Computed values

## Ti2Ni in I4/mmm, #139
MS-B86bl results
formation energy per atom: -0.31 eV per atom
lab value: Ti2Ni (Fd-3m): formation enthalpy = -75.9 kJ/mol (solution calorimetry in liquid Al)

## BaEu4Y in P4/mmm, #123
HSE06 results
remark: doubtful: it relaxed to a cell whose proportions differ from the given one's by over 8%
formation energy per atom: 0.07 eV per atom

## Pd2CuSn4 in R-3m, #166
HSE06 results
formation energy per atom: -0.37 eV per atom

## NbV2N in C2/m, #12
LDA results
remark: doubtful: it includes the strain energy of another functional's geometry
formation energy per atom: -0.91 eV per atom

## LaAg4 in I4/mmm
r2SCAN results
formation energy per atom: -0.19 eV per atom

## Mg2PbGePAs3 in P1, #1
HSE06 results
formation energy per atom: -0.28 eV per atom

## ScMoC2 in P63/mmc, #194
PET-MAD-S 1.6 (machine-learned potential) results
formation energy per atom: -0.56 eV per atom

## Cs2Ca2SbBi in P4mm, #99
PBEsol results
formation energy per atom: -0.80 eV per atom

## MgGeP2O8 in C2/m
LDA results
remark: doubtful: it includes the strain energy of another functional's geometry
formation energy per atom: -2.50 eV per atom

## KBrF6 (potassium hexafluorobromate) in R-3, #148
r2SCAN results
formation energy per atom: -1.59 eV per atom

## LiLaS2 in P-3m1
WC results
formation energy per atom: -1.83 eV per atom

## CaIn2PbI6 in R3
PET-OMat-S (machine-learned potential) results
formation energy per atom: -0.98 eV per atom